* La3CuO6 in P2/m: GW (G0W0@r²SCAN) calculated lowest direct bandgap 2.703 eV
* Sr2AlTaO6 in P4/mmm, P4/mmm order with 67% unlike pairs: DD-RSH-CAM calculated bandgap energy 5.3 eV
* tetragonal SrSnO3 in I4/mcm: r²SCAN+D3(BJ) (remark: doubtful) harmonic average of the effective mass of holes over crystal directions 1.783 m₀
* zinc blende beryllium telluride, -2.4% uniaxial strain along [110]: DFT-PBEsol harmonic average of the effective mass of holes over crystal directions 0.274 m₀, elastic strain energy 4.634 meV atom⁻¹, σ_uniaxial (tensile > 0) -2.724 GPa
* C16H2Br2F10N4 in P-1, No. 2, at 6 GPa: vdW-DF2 cell volume per atom 10 Å3/atom [expt.: C16H2Br2F10N4 (P-1) at ambient pressure: volume = 12.45 Å³/atom (100 K, diffraction)]
* FeSn5 in I4/mcm: DFT (LDA) density of states within about 0.4 eV of the Fermi energy 0.599 states/eV per atom, spin polarization near the Fermi level -14.61 %, highest spin moment of any atom 2.081 μ_B
* Ta4CdC3 in P63/mmc: PET-OMAD-S (machine-learned potential) Voigt–Reuss–Hill shear modulus 109.1 GPa, VRH Young's modulus 275.7 GPa, elastic stiffness coefficient c11 367.0 GPa, elastic stiffness coefficient c12 118.1 GPa, elastic stiffness coefficient c13 123.3 GPa, elastic stiffness coefficient c33 290.2 GPa
* TiSiC2 in P6_3mc, No. 186: GLLB-SC harmonic average of the effective mass of holes over crystal directions 1.910 m₀
* MgCoCl3I in P1: DFT-PBEsol cell volume per atom 31 Å3/atom
* CoCu3C6N6 in P-31m, No. 162: DFT-PBEsol (remark: doubtful: two programs disagree under PBEsol) harmonic average of the effective mass of holes over crystal directions 1.734 m₀
* Ag2CdPbS3Te in Cm, No. 8: DFT (LDA) density of states within about 0.2 eV of the Fermi energy 0.268 states/eV per atom
* Co3Sn4 in C2/m, no spin: DFT-PBEsol calculated bandgap energy 0.0 eV
* LaFePdSb2 in P4/nmm, No. 129: SevenNet-0 (machine-learned potential) cell volume per atom 22 Å3/atom
* C3H9ClSn in P2_1/m, No. 11, at 2 GPa: HSE06+D3 (remark: doubtful) harmonic average of the effective mass of holes over crystal directions 2.352 m₀
* Ta3NbW2Ag2 in Pmm2, No. 25, at 3 GPa: SOGGA calculated bandgap energy 0.0 eV
* fergusonite LuNbO4 in C2/c: DFT (r2SCAN) cell volume per atom 12 Å3/atom
* SnGe12Si in R3m, No. 160, at 8 GPa: DFT (r2SCAN) volume strain εV -8.877 %
* Na2SrSe2 in P-3m1, No. 164, +1% biaxial strain in the (11-20) plane: r²SCAN0 calculated bandgap energy 4.3 eV
* LiVOsSn in F-43m, No. 216, on the lattice of LiNbOsSn: PET-OMAD-S (machine-learned potential) bulk modulus K 122 GPa
* Cu2HgSiS2TeSe in P1, -3% biaxial strain in the (001) plane: DFT-PBEsol elastic strain energy 9.232 meV atom⁻¹, average of the two in-plane principal stresses (tension taken as positive) -2.287 GPa
* ScCu4Sn in F-43m: HSE12 density of states within about 0.2 eV of the Fermi energy 0.502 states/eV per atom
* Co2AgNi5 in P2, No. 3, +1.5% biaxial strain in the (001) plane, other dimensions held: WC total magnetic moment per atom 0.8 μ_B/atom
* BaTi2O5 in C2/m: hybrid DFT (HSE06) calculated bandgap energy 3.3 eV [expt.: BaTi2O5 (C2): optical gap = 3.4 eV (roughly, at an unstated temperature, from the optical absorption edge, on a single crystal)]
* Ca3Ni8In in R3m, No. 160: DFT (r2SCAN) cell volume per atom 15 Å3/atom